Calculated properties

Q: What does DFT-PBEsol give for orthorhombic perovskite potassium niobate (remark: doubtful: a reported test of magnetic order or of stability may not show what is said of it)?
A: The effective mass of electrons is 0.47 m_0.

Task: estimate the PET-OMat-S (machine-learned potential) result for trigonal Hf3Ta2AlC2 in P3m1.
Answer: lowest q = 0 optical phonon frequency ν_opt (minus sign if imaginary) 39.33 cm⁻¹

Task: estimate the BEEF-vdW result for orthorhombic W4IrPt3 in Fmm2 (+0.8% uniaxial strain along [010]).
Answer: near-Fermi-level density of states (DOS, window half-width ≈ 0.2 eV) 0.583 states/eV per atom

Task: estimate the PET-OMat-S (machine-learned potential) result for orthorhombic YSc2Ge4 in Immm.
Answer: K_0 75 GPa

Q: What does DFT-PBEsol give for Mn2Ni4PtPd in Pmmm (+0.75% biaxial strain in the (001) plane)?
A: The cell volume per atom is 12 Å^3/atom.

Task: estimate the MACE-MPA-0+D3(BJ) (machine-learned potential) result for monoclinic Ba2Ag2Te2Se in C2/m.
Answer: formation energy per atom -1.1 eV per atom

Task: estimate the DFT-PBEsol result for trigonal Ba2PbS3 in P-3m1.
Answer: cell volume per atom 30 Å^3/atom

Task: estimate the MACE-MPA-0 (machine-learned potential) result for RbV2S2O in P4/mmm (on the lattice of CsV2S2O).
Answer: shear modulus (VRH average) 16.18 GPa, Young's modulus E in the Hill approximation 40.63 GPa, Poisson's ratio (Hill) 0.256, polycrystalline longitudinal sound velocity 3.731 km/s, polycrystalline transverse sound velocity 2.137 km/s and Debye temperature from elastic wave velocities 256.6 K

Task: estimate the DFT (LDA) result for tetragonal Ag2CdSiO4 in I-4.
Answer: near-Fermi-level density of states (DOS, window half-width ≈ 0.2 eV) 0.044 states/eV per atom

Q: What does MEAM (force field) give for trigonal Pt2Al3 in P-3m1 (-2.4% uniaxial strain along [0001])?
A: The cell volume per atom is 16 Å^3/atom.

Q: What does DFT-r2SCAN give for tetragonal Ba2MnSO6 in P4/mmm (remark: not the ground state)?
A: The cell volume per atom is 12 Å^3/atom.

Task: estimate the DFT-r2SCAN result for tetragonal calcium squarate (CaC4O4) in I41/amd (-0.8% uniaxial strain along [100]) (remark: doubtful).
Answer: harmonic mean of the directional hole effective masses 3.077 m_0

Q: What does HSEsol give for orthorhombic Hf3Ga3Al2 in Pmmm?
A: The computed band-gap energy is 0.0 eV.

When unstrained TiSe2 (P-3m1) is measured, the refractive index is 5.92.
Q: What does r2SCAN+D3(BJ) give for 1T-titanium diselenide (-1.5% uniaxial strain along [1-100])?
A: The reflectance R at λ = 589 nm is 37.38 %, the RI at 589 nm is 2.063, the extinction coefficient k at 589 nm is 1.948, the RI at 193 nm is 1.089 and the extinction coefficient k at 193 nm is 1.652.

Q: What does MACE-MPA-0 (machine-learned potential) give for tetragonal HgTa2O6 in P42/mnm?
A: The elastic stiffness constant C44 is 45.02 GPa, the Poisson's ratio (Hill) is 0.336, the polycrystalline longitudinal sound velocity is 5.368 km/s, the polycrystalline transverse sound velocity is 2.667 km/s and the Debye temperature from elastic wave velocities is 377.2 K.

Task: estimate the DFT-PBEsol result for monoclinic AlVO3 in C2/m (spins parallel).
Answer: cell volume per atom 9 Å^3/atom

Q: What does HSE06+D3 give for monoclinic C2H12F6N6Ti in C2/m (+2.4% biaxial strain in the (001) plane, other dimensions held)?
A: The computed lowest direct bandgap is 4.770 eV, the strain energy is 1.850 meV atom⁻¹ and the half-trace of the in-plane stress tensor (compression negative) is 1.702 GPa.

Q: What does PET-OMAD-S (machine-learned potential) give for monoclinic ZrTaV4 in Cm?
A: The formation energy per atom is 0.0 eV per atom.

Task: estimate the DFT-PBEsol result for trigonal Cd7BeS6Se2 in P3m1.
Answer: cell volume per atom 24 Å^3/atom

In the lab, TiSe (P63/mmc) at ambient pressure shows a volume of 17.06 Å³/atom (diffraction).
Q: What does rSCAN give for NiAs-type TiSe in P63/mmc (at 3 GPa)?
A: The cell volume per atom is 17 Å^3/atom.

Q: What does rev-vdW-DF2 give for L12 YPd3?
A: The K_0 is 137 GPa.

Task: estimate the r2SCAN+D3(BJ) result for C34H28N4 in C2/m (remark: without LO-TO splitting).
Answer: highest Γ-point phonon frequency 3227 cm⁻¹

Task: estimate the DFT-PBEsol result for Au8Zn2Ga in C2/m.
Answer: cell volume per atom 16 Å^3/atom

Q: What does OFR2 give for monoclinic ordered NbSe0.75S1.25 in Cm (Cm order with 50% unlike pairs)?
A: The near-Fermi-level density of states (DOS, window half-width ≈ 0.4 eV) is 0.544 states/eV per atom.